At the DFT-PBEsol level, SrCoZn₆ intermetallic (No. 123) shows a stiffness matrix element C13 of 58.36 GPa, a stiffness matrix element C33 of 99.08 GPa, a stiffness matrix element C44 of 6.97 GPa, a maximum local spin moment of 0.658 Bohr magnetons, a Poisson's ratio (Voigt–Reuss–Hill average) of 0.403 and a longitudinal wave velocity of the polycrystalline aggregate of 3.695 km/s.
At the HISS+SOC level, TiTaNb₂ intermetallic (No. 216) shows an average DOS within approximately ±0.2 eV of the Fermi level of 1.341 states/eV per atom and a Fermi velocity averaged over the Fermi surface of 4.457 10⁵ m/s.
At the GFN1-xTB (tight binding) level, Ga5P4Sb (I-4m2) shows an isotropic shear modulus μ (Hill approximation) of 33.05 GPa, a VRH-averaged elastic modulus E of 85.03 GPa, a stiffness matrix element C11 of 118.0 GPa, a stiffness matrix element C12 of 30.75 GPa, a stiffness matrix element C13 of 50.32 GPa and a stiffness matrix element C33 of 98.33 GPa.
According to DFT-PBEsol, Ta₃Nb₂Au intermetallic (No. 123) has a lowest ω_opt(Γ) (< 0 if imaginary) of 69.37 1/cm.
At the DFT (LDA) level, manganese nickel copper nitride (MnNi₂CuN) (No. 123) (remark: not the ground state) shows an average DOS within approximately ±0.4 eV of the Fermi level of 0.821 states/eV per atom, an electron spin polarization in an energy window around E_F of -16.07 % and a maximum local spin moment of 2.967 Bohr magnetons.
According to vdW-DF-cx, nickel diselenide (No. 164) (+2.4% (0001) biaxial strain) has a calculated E_gap of 0.00 eV.
According to hybrid DFT (HSE06), VIr₂Ni₂ intermetallic (No. 12) has a bulk modulus B_0 of 297 GPa.
According to hybrid DFT (HSE06), SnGe5 (P3m1) has a volume of 24.9 A^3/atom.
According to evGW0@PBEsol, magnesium mercury sulfide (MgHgS₂) (No. 166) has a calculated E_g^dir of 3.539 eV.
At the MACE-MPA-0 (machine-learned potential) level, NbFe2In (Fm-3m) (+2% biaxial strain in the (110) plane, other dimensions held) shows a lowest ω_opt(Γ) (< 0 if imaginary) of 144.6 1/cm.
At the DFT-PBEsol level, RbKS5 (Cm) (at 3 GPa) shows a lowest ω_opt(Γ) (< 0 if imaginary) of 58.47 1/cm.
According to DFT-PBEsol, rubidium scandium oxide (RbScO₂) (No. 166) (remark: doubtful) has a hole conductivity effective mass (directional harmonic mean) of 1.046 m0.
According to DFT-PBEsol, BiAlTe3 (P21/m) has a volume of 36.2 A^3/atom.
At the DFT-PBEsol level, SrRu2O6 (P-31m) (+1.5% shear strain between [1-100] and [0001]) (remark: without LO-TO splitting) shows a highest-frequency Γ mode without LO–TO splitting of 653 1/cm. In the lab, unstrained SrRu2O6 (layered hexagonal, Ru honeycomb, P-31m) shows a highest zone-centre phonon of 632.5 cm⁻¹ (powder, 300 K, polarized Raman).
According to DFT-PBEsol, Si₃C (No. 160) (at 2.5 GPa) has a volume of 13.9 A^3/atom.
According to DFT (r2SCAN), L12 CrPd3 (Pm-3m) (+2.25% shear strain between [110] and [001]) (remark: not the ground state) has a calculated E_gap of 0.00 eV.